formula	symmetry	case	theory	result	observed
MgIn	I4₁/a	(310) facet	DFT (r2SCAN)	electron work function 3.90 eV	-
spinel LiV₂O₄	-	-	DFT-PBEsol	volume per atom 9.6 Å3/atom	volume = 10.00 Å³/atom (295 K, diffraction)
LuFe₂SiC	Cmcm	-	DFT (r2SCAN)	magnetization M 0.00 μ_B/atom	-
Mg2Pt2H	Cmce	(001) surface	DFT-PBEsol	electron work function 4.31 eV	-
ScHf₂N	P6₃/mmc	-	DFT (r2SCAN)	maximum atomic magnetic moment μ_max 0.33 Bohr magnetons; magnetization 0.00 T; abs(P(EF)) 0.00 %; lowest energy among non-FM spin configurations, referenced to FM -7 meV per magnetic atom	-
Ba₃Cu₂Ga	P6₃/mmc	-	DFT (r2SCAN)	density 4.59 g/cm^3; signed distance to the hull of all other phases (positive above) 91 meV atom⁻¹; atomisation energy per atom 2.89 eV atom⁻¹; electronic density of states at the Fermi level N(EF) 0.70 per eV per atom	-
Nb₉PdAs₇	P6̄	(112̄0) facet	DFT (r2SCAN)	γ_surf 1.79 J/m²	-
Ba₂HfNbTe₆	P1̄	-	DFT (r2SCAN)	density 6.23 g/cm^3; signed distance to the hull of all other phases (positive above) 39 meV atom⁻¹; atomisation energy per atom 4.32 eV atom⁻¹	-
TiWS₄	Cm	-	r2SCAN+rVV10	density 5.33 g/cm^3; signed distance to the hull of all other phases (positive above) 37 meV atom⁻¹; atomisation energy per atom 5.45 eV atom⁻¹; electronic density of states at the Fermi level N(EF) 0.10 per eV per atom	-
Ge₂TcO₆	Pbcn	-	DFT (r2SCAN)	density 6.43 g/cm^3; signed distance to the hull of all other phases (positive above) 43 meV atom⁻¹; atomisation energy per atom 5.18 eV atom⁻¹	-
NiGeWO₆	P2/c	-	r2SCAN+U	magnetization M 0.00 μ_B/atom	-
Ta₃MoFe₈	R3m	-	DFT (r2SCAN)	maximum atomic magnetic moment μ_max 2.58 Bohr magnetons; magnetization 1.33 T; abs(P(EF)) 24 %; lowest energy among non-FM spin configurations, referenced to FM 10.9 meV per magnetic atom	-